{"formula": "rutile tin dioxide (100)", "sg": "P4₂/mnm", "case": "7.2 Å film", "xc": "r2SCAN", "specific surface energy [J m⁻²]": 1.5}
{"formula": "Ti₃NbCN₃", "sg": "R3m", "xc": "PBEsol", "electronic DOS in a window of about ±0.4 eV centered on the Fermi energy [states/eV per atom]": 0.376}
{"formula": "HfVO₄ (110)", "sg": "I4₁md", "case": "9.5 Å film", "xc": "PBE", "WF [eV]": 4.9}
{"formula": "RuCoSi₂ (110)", "sg": "P4/mmm", "case": "6.1 Å film", "xc": "optB88-vdW", "electronic DOS in a window of about ±0.2 eV centered on the Fermi energy [states/eV per atom]": 0.407}
{"formula": "orthorhombic germanium monosulfide", "case": "sheet, 2 layers", "xc": "rev-vdW-DF2", "electron affinity (EA) [eV]": 3.7, "experimental value": "GeS (Pnma): electron affinity = 4.11 eV (photoemission ionisation energy minus band gap)"}
{"formula": "tin tungstate", "sg": "I4₁md", "case": "neutral vacant tin site (Va_Sn), 24-atom cell", "xc": "r2SCAN", "electronic DOS in a window of about ±0.4 eV centered on the Fermi energy [states/eV per atom]": 0.366}
{"formula": "magnesium tin nitride (112̄0)", "sg": "R3m", "case": "6.8 Å film", "xc": "r2SCAN+rVV10", "electron affinity (EA) [eV]": 4.6}
{"formula": "Cs₂HgGeCl₆", "sg": "Amm2", "case": "neutral mercury self-interstitial (Hgᵢ), 30-atom cell", "xc": "PBEsol", "electronic DOS in a window of about ±0.4 eV centered on the Fermi energy [states/eV per atom]": 0.064}
{"formula": "titanium monosilicide", "sg": "Cmmm", "case": "neutral silicon antisite on the titanium site (Si_Ti), 32-atom cell", "xc": "RPBE", "electronic DOS in a window of about ±0.4 eV centered on the Fermi energy [states/eV per atom]": 0.634}
{"formula": "vacancy-ordered double perovskite cesium tin(IV) iodide (111)", "case": "20.9 Å film", "xc": "LDA", "specific surface energy [J m⁻²]": 0.1}
{"formula": "zinc blende beryllium sulfide", "xc": "PBE+U", "cell volume per atom [Å3/atom]": 15}
{"formula": "tin diselenide", "case": "substitutional bromine on the selenium site (Br_Se) in a sheet, 12.5% Br", "xc": "r2SCAN+rVV10", "remark": "doubtful", "WF [eV]": 5.2}
{"formula": "InGe2NbO8", "sg": "I-4m2", "xc": "PBEsol", "me* [mₑ]": 1.30}
{"formula": "PbTi4P6O24", "sg": "R-3", "case": "neutral Ti vacancy (site 2 of 2), 35-atom cell", "xc": "HSEsol", "computed widest band gap in the vicinity of the Fermi level [eV]": 2.481, "computed HOMO-LUMO gap [eV]": 0.000, "total magnetic moment per cell [Bohr magnetons]": 4, "largest atomic spin magnetic moment [Bohr magnetons]": 0.628}
{"formula": "SnSi2Ge3", "sg": "P3m1", "case": "(11-20) surface, 6.1 Å film, hydrogen-capped", "xc": "PBEsol", "surface formation energy with respect to the bulk and H₂ molecules [J m⁻²]": 0.243}
{"formula": "Cd2SeTe", "sg": "R3m", "case": "(11-20) surface, 6.7 Å film", "xc": "HSE06@PBE", "electron affinity (EA) [eV]": 3.7}